L10 CoPt (space group P4/mmm), -1.5% biaxial strain in the (001) plane; LDA; magnetic moment per atom 1.02 Bohr magnetons per atom; vs experimental value: unstrained CoPt (P4/mmm): net moment 1.2 μB/atom